RbVCl3 [#194], lattice fixed to that of CsVCl3 by WC → net magnetic moment μ 0.60 μ_B/atom
La2Mn2O3Te2 [#139], lattice fixed to that of La2Mn2O3Se2 by WC → net magnetic moment μ 0.00 μ_B/atom
SnGeMo2O8 [#44] by TASK (remark: not the ground state) → net magnetic moment μ 0.33 μ_B/atom
Ta2MnFeRu4 [#139] by DFT (PBEsol) → net magnetic moment μ 0.96 μ_B/atom
Nb4Rh4Bi3Sb [P-43m] by SOGGA → net magnetic moment μ 0.00 μ_B/atom
CrRh3 [#221] by SCAN → net magnetic moment μ 0.46 μ_B/atom
YMnPb [#194], lattice fixed to that of ScMnPb by rev-vdW-DF2 → net magnetic moment μ 0.93 μ_B/atom
MnSnAl [#131] by AM05 → net magnetic moment μ 0.48 μ_B/atom
L12 Fe3Ga [#221], +3% shear, axes [001] and [110] by HSE06 hybrid DFT → net magnetic moment μ 2.09 μ_B/atom
Y3Co2Ga [#123] by DFT-LDA (remark: doubtful) → net magnetic moment μ 0.12 μ_B/atom
Ir2Ni [#164] by HSE06 hybrid DFT → net magnetic moment μ 0.33 μ_B/atom
MnCoPtNi [#47], ε_biax = +1.5% in the (001) plane by r2SCAN meta-GGA → net magnetic moment μ 1.73 μ_B/atom
Ba2V3O9 [#4], ε_biax = +0.5% in the (001) plane by r2SCAN meta-GGA → net magnetic moment μ 0.07 μ_B/atom
GdCuO2 [#194], ε_biax = -3% in the (0001) plane by LDA+U → net magnetic moment μ 1.75 μ_B/atom
SrCo2O3 [Cmmm] by HSE06 hybrid DFT (remark: doubtful: the cell isn't fully relaxed) → net magnetic moment μ 1.00 μ_B/atom
vacancy-ordered double perovskite Cs2RuBr6 by PBEsol+SOC → net magnetic moment μ 0.22 μ_B/atom
Mg2RuPtCu4 [I4/mmm] by MS-B86bl → net magnetic moment μ 0.12 μ_B/atom
Mn5Pt [#65] by DFT (PBEsol) (remark: doubtful) → net magnetic moment μ 0.15 μ_B/atom
FeCo4Pd [P2/m] by optB88-vdW → net magnetic moment μ 1.61 μ_B/atom
Ti2CuAl3 [#166], ε_biax = +1.5% in the (11-20) plane by r2SCAN+D3(BJ) → net magnetic moment μ 0.31 μ_B/atom
Fe8B3C [#89] by OFR2 → net magnetic moment μ 1.34 μ_B/atom
CaCoCu2 [#160] by r2SCAN+rVV10 → net magnetic moment μ 0.43 μ_B/atom
CrTiSi3C5 [#156] by DFT (PBEsol) → net magnetic moment μ 0.20 μ_B/atom
FeIn [#221] by DFT (PBEsol) → net magnetic moment μ 1.00 μ_B/atom
Heusler CrFe2Ga [#225] by r2SCAN-L → net magnetic moment μ 0.25 μ_B/atom [measured: saturation moment per atom = 0.65 μB (L2_1)]
Cu3Au-type PtNi3, ε_biax = +1% in the (110) plane by AM05 → net magnetic moment μ 0.57 μ_B/atom [measured: unstrained PtNi3 (Cu3Au type (L1_2), ordered, Pm-3m): saturation moment per atom = 0.38 μB (annealed, ordered; extrapolated to 0 K)]
inverse Heusler Mn2FeGa [#216], (001) in-plane biaxial strain of -3%, no out-of-plane cell relaxation by HSE12 → net magnetic moment μ 2.87 μ_B/atom [measured: unstrained Mn2FeGa (tetragonal Heusler (D0_22-type), I4/mmm): saturation moment per atom = 0.1775 μB (5 K, magnetometry)]
VCu3 [#221], lattice fixed to that of VIr3 by LDA (VWN) → net magnetic moment μ 0.75 μ_B/atom
Sc2NbVO7 [#8] by SOGGA → net magnetic moment μ 0.18 μ_B/atom
YMnCo4 [#216] by LDA+U → net magnetic moment μ 1.29 μ_B/atom
Fe2As2O7 [#12] by HSEsol → net magnetic moment μ 0.73 μ_B/atom
Mn2CoGa [#99] by PBEsol+SOC → net magnetic moment μ 1.71 μ_B/atom [measured: Mn2CoGa (F-43m): saturation moment per atom = 0.525 μB (5 K, magnetometry)]